First-principles data

Crystal, Space group, Case, Theory, Remark, Result, experiment
Ba₂CuSe₃, P6̄, under 3 GPa pressure, r2SCAN, -, volume 35.8 Å^3/atom, -
Rb2CuNi3F12, R-3m, -, PBE+U, -, net magnetic moment μ 0.17 μB per atom, -
In2GaAs2Sb, P3m1, -, PBE, doubtful: it includes the strain energy of another functional's geometry, formation enthalpy -0.16 eV per atom, -
GeBi2S2Te2, -, "sheet, +3.2% uniaxial strain in its plane, at right angles to a shortest lattice vector", PBEsol, -, strain energy per atom 4.557 meV per atom; uniaxial stress as force per unit width (positive for tension) 2.144 N/m, -
marcasite ferrous disulfide, -, under uniaxial strain of +1.6% in the [001] direction, PBE, -, volume 13.8 Å^3/atom, unstrained FeS2 (Pnnm): volume = 13.61 Å³/atom (diffraction)
strontium tin oxide, Pm3̄m, lattice fixed to that of SrTiO₃, PBE, -, low-frequency dielectric constant 26.1, "unstrained SrSnO3 (perovskite, Pnma): static permittivity = 18 (ceramic, 293 K, at 1 MHz)"
Cd₂Al₃GaS₈, C2, "biaxial ε_∥ = +1.5%, (010) plane", PBEsol, doubtful, orientationally averaged effective hole mass (harmonic average) 2.064 m0, -
SnTiO2S2, Cmmm, -, PBE, -, theoretical E_g (direct) 0.562 eV, -
InGaAlAs3, Pmm2, on the lattice of InGaAlSb3, PBEsol, -, ⟨d_NN⟩ 2.692 Å; average distance from the As site to its 4 nearest neighbors 2.715 Å, -
Ge₂SnO₄, Pbam, -, PBEsol, -, formation enthalpy -1.40 eV per atom, -
diantimony triselenide, Pnma, "+3% strain along the [010] axis, no transverse cell relaxation", LDA, -, orientationally averaged effective hole mass (harmonic average) 0.370 m0, -
B20 CoSi, P213, +3% shear strain between [001] and [110], LDA, -, theoretical energy gap 0.00 eV, -
trinickel aluminide, Fm3̄m, under 6 GPa pressure, LDA, -, "near-Fermi-level density of states (DOS, window half-width ≈ 0.2 eV) 0.644 states/eV per atom; average Fermi velocity 3.334 10⁵ m/s", -
Ni₂GeSi, P2₁/m, "biaxial ε_∥ = +1.2%, (001) plane", LDA, -, theoretical energy gap 0.00 eV, -
Al₂PSb, R3m, "biaxial ε_∥ = -1%, (0001) plane", PBE, -, theoretical E_g (direct) 0.415 eV, -
MnCoSn, P6₃/mmc, -, PBEsol, -, density 9.192 g cm⁻³; ⟨d_NN⟩ 2.530 Å; unit cell dimension a 4.299 Å; c 5.251 Å; average distance from the Sn site to its 11 nearest neighbors 2.686 Å, "density = 9.17 g/cm³ (Ni2In type, 295 K, X-ray density, X-ray powder diffraction), a = 4.258, c = 5.36 Å (Ni2In type, 295 K, X-ray powder diffraction)"